Computed values

Crystal  Space group  Case  Functional  Remark  Result  experiment
SnSe  -  ultrathin sheet, +4.8% in-plane biaxial strain  LDA  -  electron affinity 3.98 eV  -
Ta2O5  Pbam  -  LDA  -  hole mass (harmonic mean over directions) 5.001 m_e  -
Hf₂ZrNbO₈  P4̄2m  -  GGA-PBE  -  formation energy -3.18 eV per atom  -
GaAlInP₃  P1  -  GGA-PBEsol  -  volume 21.9 Å³ per atom  -
ScBSe₃  I4̄m2  ε_biax = +3% in the (001) plane  GGA-PBEsol  doubtful  density of states within about 0.2 eV of the Fermi level 0.200 states/eV per atom  -
Cu₂HgSnSe₄  I4̄  -  LDA  doubtful: it includes the strain energy of another functional's geometry  formation energy -0.22 eV per atom  -
KMnSiO4  P1  -  r²SCAN  -  largest spin moment on one atom 3.650 μB  -
MgTe  P6₃mc  at 1.5 GPa  GGA-PBE  -  hole mass (harmonic mean over directions) 0.463 m_e  -
CaCdCl4  -  sheet  HSE06@PBE  -  calculated band gap 5.38 eV  -
Cu₂TlS₂  I4/mmm  -  LDA  -  formation energy -0.34 eV per atom  -
Fe3N4  Fd-3m  -  GGA-PBEsol  -  density 6.157 g/cm³; mean distance to the nearest neighbour 1.803 Å; lattice constant a 7.843 Å; mean distance from the N site to its 4 nearest neighbours 1.885 Å  -
wurtzite AlSb  P63mc  -  GW (G₀W₀@PBE)  -  calculated smallest direct gap 1.733 eV  AlSb (F-43m): smallest direct gap 2.2 eV (Gamma-point gap)
ScPb₂TaS₆  Fm3̄m  -  GGA-PBEsol  doubtful: it includes the strain energy of another functional's geometry  formation energy -0.82 eV per atom  -
ordered W₀.₂₅Mo₀.₇₅S₂  P6̄m2  uniaxial [112̄0] strain of +0.75%  PBE+D3(BJ)  -  hole mass (harmonic mean over directions) 0.697 m_e; energy relative to the unstrained cell 0.657 meV/atom; uniaxial stress, positive in tension 1.685 GPa  -
NbRu₂Pt  Fm3̄m  -  GGA-PBEsol  -  density 13.68 g/cm³; mean distance to the nearest neighbour 2.684 Å; lattice constant a 6.197 Å; mean distance from the Pt site to its 8 nearest neighbours 2.684 Å  -
alpha-Si₃N₄  -  -  GGA-PBEsol  without LO-TO splitting  highest zone-center phonon frequency 1014 cm⁻¹  highest zone-centre phonon 1034 cm⁻¹ (powder, Raman spectroscopy at room temperature)
rock-salt CsCl  Fm-3m  -  PET-OMat-S (machine-learned potential)  -  volume 44.4 Å³ per atom  volume 43.24 Å³/atom (diffraction)
ordered W₀.₅Mo₀.₅Te₂  -  ultrathin sheet  GGA-PBEsol  -  density of states within about 0.2 eV of the Fermi level 0.194 states/eV per atom  -
B₄N₃P  P6̄m2  -  PBE+D3(BJ)  without LO-TO splitting  highest zone-center phonon frequency 1659 cm⁻¹  -
Se  Pm3̄m  ε_biax = +3.6% in the (001) plane  r2SCAN+D3(BJ)  -  density of states within about 0.2 eV of the Fermi level 0.524 states/eV per atom; mean in-plane stress, positive in tension 4.445 GPa  -
Sb₂FeGaO₆  R3  ε_biax = -1% in the (0001) plane  GGA-PBEsol  -  strain normal to the (0001) plane 0.316 %  -
Tl₃AsSe₃  R3m  ε_biax = +2% in the (101̄0) plane  LDA  -  volume 26.8 Å³ per atom  unstrained Tl3AsSe3 (R3m): volume 28.50 Å³/atom (diffraction)
AgGaSeS  I2₁2₁2₁  -  r²SCAN  -  mean electron effective mass 0.14 electron masses  -
ordered K₀.₅Na₀.₅O₄I  R3̄m  -  GGA-PBEsol  -  mean electron effective mass 0.59 electron masses  -
ordered MoSe₀.₅Te₁.₅  Pm  -  LDA  doubtful: it includes the strain energy of another functional's geometry  formation energy -0.31 eV per atom  -
LuVCd  I4mm  -  AM05  not the ground state  density of states within about 0.2 eV of the Fermi level 1.044 states/eV per atom; mean Fermi velocity 2.022 10⁵ m/s; spin polarisation near the Fermi level 21.12 %; largest spin moment on one atom 2.383 μB  -
merenskyite (PdTe₂)  -  at 2 GPa  GGA-PBEsol  without LO-TO splitting  highest zone-center phonon frequency 183 cm⁻¹  -
MoNbN₂  P6̄m2  -  GGA-PBE  -  density 8.677 g/cm³; mean distance to the nearest neighbour 2.183 Å; lattice constant a 2.955 Å; lattice constant c 5.490 Å; mean distance from the Mo site to its 6 nearest neighbours 2.176 Å  -
Cs₂HgBiCl₆  P4/mmm  -  MACE-MPA-0 (machine-learned potential)  -  shear modulus (Hill average) 8.01 GPa; Young's modulus (Hill average) 21.38 GPa; elastic constant C11 58.56 GPa; elastic constant C12 13.94 GPa; elastic constant C13 7.81 GPa; elastic constant C33 29.35 GPa  -
Li₂TaVO₆  R3  -  optB88-vdW  -  calculated band gap 2.40 eV  -
Cr3Mn7Al16  R3m  -  GGA-PBE  -  largest spin moment on one atom 1.630 μB  -
Mo₂Co₂Ni  I4/mmm  ε_biax = +1.5% in the (110) plane  GGA-PBEsol  -  density of states within about 0.2 eV of the Fermi level 1.133 states/eV per atom; spin polarisation near the Fermi level -54.28 %; largest spin moment on one atom 1.119 μB; energy relative to the unstrained cell 2.768 meV/atom; mean in-plane stress, positive in tension 2.274 GPa  -